We ran DFT (LDA) on tetragonal MgRb₂H₄ (No. 139) and found that its lowest optical-branch frequency at the BZ center (negative for an imaginary mode) is 81.33 1/cm, its mean high-frequency relative permittivity is 3.569, its direction-averaged n(0) is 1.889 and its birefringence (ne − no) is -0.044. When trigonal Y₃AsTe₂ (No. 164) (-0.75% biaxial strain in the (0001) plane) is calculated with DFT-PBEsol, the lowest optical-branch frequency at the BZ center (negative for an imaginary mode) is 85.53 1/cm. We ran HSE06+D3(BJ) on triclinic SbI₃Br₂Cl₆ (No. 2) (at 6 GPa) and found that its lowest optical-branch frequency at the BZ center (negative for an imaginary mode) is 66.65 1/cm. When AuGe (P63/mmc) is calculated with vdW-DF3-opt1, the lowest optical-branch frequency at the BZ center (negative for an imaginary mode) is 40.90 1/cm. We ran DFT-PBEsol on tetragonal CoTa₂ (No. 140) (-2% biaxial strain in the (001) plane) and found that its lowest optical-branch frequency at the BZ center (negative for an imaginary mode) is 109.9 1/cm. We ran DFT-r2SCAN on rhombohedral LaAsO₃ (No. 160) and found that its lowest optical-branch frequency at the BZ center (negative for an imaginary mode) is 117.8 1/cm, its direction-averaged lattice contribution to the thermal conductivity at 300 K is 3.199 W/m·K, its κL (⊥ c, 300 K) is 3.523 W/m·K, its lattice thermal conductivity parallel to c (300 K) is 2.551 W/m·K and its directionally averaged lattice thermal conductivity at 300 K without isotope scattering is 3.200 W/m·K. When In4N3Sb (R3m) is calculated with DFT-r2SCAN, the lowest optical-branch frequency at the BZ center (negative for an imaginary mode) is 25.69 1/cm. When monoclinic InGa₃AsSb₂P (No. 6) is calculated with PET-OMAD-S (machine-learned potential), the lowest optical-branch frequency at the BZ center (negative for an imaginary mode) is 47.67 1/cm. When BeZn2STe2 (P63mc) (+3% biaxial strain in the (11-20) plane, other dimensions held) is calculated with DFT-HSE06, the lowest optical-branch frequency at the BZ center (negative for an imaginary mode) is 31.47 1/cm. We ran DFT-r2SCAN on orthorhombic ZnRu₂Ce₂ (No. 71) and found that its lowest optical-branch frequency at the BZ center (negative for an imaginary mode) is 38.62 1/cm. We ran DFT-HSE06 on cubic Al₈Pt₃Ni (No. 221) and found that its lowest optical-branch frequency at the BZ center (negative for an imaginary mode) is 107.6 1/cm. When orthorhombic GaZn₃Ti₂ (No. 25) is calculated with DFT-PBEsol, the lowest optical-branch frequency at the BZ center (negative for an imaginary mode) is 88.96 1/cm, the electron-phonon coupling constant λ is 0.467 and the electron mean free path at 300 K is 3.158 nm. We ran DFT-r2SCAN on orthorhombic Cd₃Hg₂SSe₄ (No. 44) and found that its lowest optical-branch frequency at the BZ center (negative for an imaginary mode) is 17.11 1/cm. When rhombohedral SnGe₄SSe₄ (No. 160) (-3% uniaxial strain along [0001], other dimensions held) is calculated with DFT-r2SCAN, the lowest optical-branch frequency at the BZ center (negative for an imaginary mode) is 39.20 1/cm. We ran PET-OMAD-S (machine-learned potential) on orthorhombic ordered In₀.₂₅Ga₀.₇₅As (No. 25) (+1% biaxial strain in the (010) plane) and found that its lowest optical-branch frequency at the BZ center (negative for an imaginary mode) is 51.20 1/cm. When rhombohedral AlIn₂Sc₂N₅ (No. 166) is calculated with DFT-r2SCAN, the lowest optical-branch frequency at the BZ center (negative for an imaginary mode) is 96.35 1/cm, the direction-averaged lattice contribution to the thermal conductivity at 300 K is 7.837 W/m·K, the κL (⊥ c, 300 K) is 8.641 W/m·K, the lattice thermal conductivity parallel to c (300 K) is 6.228 W/m·K and the directionally averaged lattice thermal conductivity at 300 K without isotope scattering is 7.843 W/m·K. We ran r²SCAN+D3(BJ)-ATM on rhombohedral CsClF₆ (No. 148) (-1.6% biaxial strain in the (0001) plane) and found that its lowest optical-branch frequency at the BZ center (negative for an imaginary mode) is 71.60 1/cm, its mean high-frequency relative permittivity is 2.506, its direction-averaged n(0) is 1.583 and its birefringence (ne − no) is 0.009. When Ca2ZnC3N6 (C2/m) (at 16 GPa) is calculated with PET-MAD-S 1.6 (machine-learned potential), the lowest optical-branch frequency at the BZ center (negative for an imaginary mode) is 31.92 1/cm. When rhombohedral AlGa₃As₃Sb (No. 160) (+3.6% shear strain between [0001] and [1-100]) is calculated with GAM, the lowest optical-branch frequency at the BZ center (negative for an imaginary mode) is 43.50 1/cm. When BaO (Fm-3m) is measured, the thermal conductivity is 2.3 W/(m K) (300 K) and the thermal conductivity is 3 W/(m K) (ceramic, 298 K). When NiAs-type BaO is calculated with DFT-PBEsol, the lowest optical-branch frequency at the BZ center (negative for an imaginary mode) is 81.00 1/cm, the direction-averaged lattice contribution to the thermal conductivity at 300 K is 4.125 W/m·K, the κL (⊥ c, 300 K) is 3.828 W/m·K, the lattice thermal conductivity parallel to c (300 K) is 4.719 W/m·K and the directionally averaged lattice thermal conductivity at 300 K without isotope scattering is 4.134 W/m·K. When tetragonal CuCd (No. 123) is calculated with HISS+SOC, the lowest optical-branch frequency at the BZ center (negative for an imaginary mode) is 159.5 1/cm. When EuZn2GaSi (I4mm) is calculated with DFT-r2SCAN, the lowest optical-branch frequency at the BZ center (negative for an imaginary mode) is 80.23 1/cm. We ran PET-OMat-S (machine-learned potential) on Hf2MoC3 (P-3m1) and found that its lowest optical-branch frequency at the BZ center (negative for an imaginary mode) is 104.9 1/cm. When orthorhombic ordered Mo₀.₅W₀.₅Si₂ (No. 65) (on the lattice of MoWGe4) is calculated with DFT-HSE06, the lowest optical-branch frequency at the BZ center (negative for an imaginary mode) is 144.0 1/cm.